Computed values

CuAlGaS₃Br (space group Cm, No. 8), under +4.5% shear between [001] and [010] by HISS => calculated smallest valence-to-conduction band gap at the same k-point 3.036 eV
MgHg₄Se₄Te (space group I-4m2, No. 119), +3.6% isotropic strain within the (001) plane by HISS+SOC => calculated smallest valence-to-conduction band gap at the same k-point 0.443 eV, E(ε) − E(0) 11.09 meV atom⁻¹, half-trace of the in-plane stress tensor (compression negative) 1.698 GPa
PtS (space group P4₂/m, No. 84), -0.75% isotropic strain within the (001) plane by r²SCAN => calculated smallest valence-to-conduction band gap at the same k-point 0.517 eV; vs measured: unstrained PtS (P42/mmc): optical gap 0.8 eV (300 K, direct)
NbVO₅ (space group Ama2, No. 40), +3.6% biaxial strain in (001), no Poisson relaxation by DD-PBE0 => calculated smallest valence-to-conduction band gap at the same k-point 4.499 eV
LaSbO₃ (space group R3m, No. 160) by GGA-PBEsol => calculated smallest valence-to-conduction band gap at the same k-point 3.453 eV
CaZn₂SeO₆ (space group R-3, No. 148), at the lattice parameters of CaZn₂TeO₆ by DD-r2SCANH => calculated smallest valence-to-conduction band gap at the same k-point 4.827 eV
Zn₂SiO₄ (space group Pbam, No. 55) by optB86b-vdW => calculated smallest valence-to-conduction band gap at the same k-point 2.480 eV; vs measured: Zn2SiO4 (willemite, R-3): band gap 5.4 eV
CdAlBiS (space group R3m, No. 160) by Hartree-Fock => calculated smallest valence-to-conduction band gap at the same k-point 5.429 eV
ordered Sn₀.₇₅Ge₀.₂₅Se (space group Pm, No. 6), under uniaxial strain of -0.75% in the [010] direction by r2SCAN+rVV10 => calculated smallest valence-to-conduction band gap at the same k-point 1.223 eV
In3AlP3As (space group Cm) by rSCAN => calculated smallest valence-to-conduction band gap at the same k-point 1.351 eV
Ba2In2O5 (space group P21/c) by DSH => calculated smallest valence-to-conduction band gap at the same k-point 5.369 eV; vs measured: Ba2In2O5 (Ima2): optical gap 2.94 eV (at an unstated temperature, by diffuse reflectance spectroscopy, on a polycrystal)
TlHfS₂Cl (space group P2₁/m, No. 11), uniaxial [010] strain of +3%, laterally clamped by evGW@r2SCAN => calculated smallest valence-to-conduction band gap at the same k-point 3.128 eV
cubic ScN by HSE => calculated smallest valence-to-conduction band gap at the same k-point 1.995 eV; vs measured: smallest direct gap 2.1 eV (rock-salt)
KAuTe₂ (space group P4/mbm, No. 127) by TASK => calculated smallest valence-to-conduction band gap at the same k-point 1.390 eV
Sr₂MgSb₂ (space group Cmc2₁, No. 36), under uniaxial strain of -0.8% in the [001] direction by HSE => calculated smallest valence-to-conduction band gap at the same k-point 1.632 eV, E(ε) − E(0) 0.184 meV atom⁻¹, uniaxial stress (tension positive) -0.213 GPa
Pb₃GeS₃Se (space group Pmmm, No. 47), at the lattice parameters of SnPb₃S₃Se by r2SCAN+rVV10 => calculated smallest valence-to-conduction band gap at the same k-point 0.343 eV
As2Se3 (space group P-3m1) by HSE12s => calculated smallest valence-to-conduction band gap at the same k-point 0.896 eV; vs measured: As2Se3 (phase not stated): smallest direct gap 2.2 eV (single crystal, optical absorption and photoconduction)
GaAl3BP5 (space group R3m), -1% biaxial strain in the (0001) plane by r²SCAN => calculated smallest valence-to-conduction band gap at the same k-point 1.259 eV
CsKBe₂Br₆ (space group Cm, No. 8), +1.5% isotropic strain within the (100) plane by PBEsol+D3(BJ) => calculated smallest valence-to-conduction band gap at the same k-point 4.577 eV
GaTaO₄ (space group Cmmm, No. 65) by PBEsol0 => calculated smallest valence-to-conduction band gap at the same k-point 4.244 eV
Sn₂Ge₇Si₃ (space group P3m1, No. 156) by HISS => calculated smallest valence-to-conduction band gap at the same k-point 0.246 eV
ordered Mg₀.₇₅Hg₀.₂₅Se (space group P-43m, No. 215), +0.8% isotropic strain within the (111) plane by r2SCAN0 => calculated smallest valence-to-conduction band gap at the same k-point 3.092 eV
2-MnP₄, +1% isotropic strain within the (010) plane by HSE => calculated smallest valence-to-conduction band gap at the same k-point 1.813 eV, E(ε) − E(0) 3.527 meV atom⁻¹, half-trace of the in-plane stress tensor (compression negative) 3.846 GPa; vs measured: unstrained MnP4 (monoclinic 8-layer (8L), C2/c): band gap 0.28 eV (single crystal, thermal gap, twice the resistivity activation energy, resistivity vs temperature)
Zn₄AlGa₃O₁₀ (space group Fmm2, No. 42) by DD-RSH-CAM => calculated smallest valence-to-conduction band gap at the same k-point 3.721 eV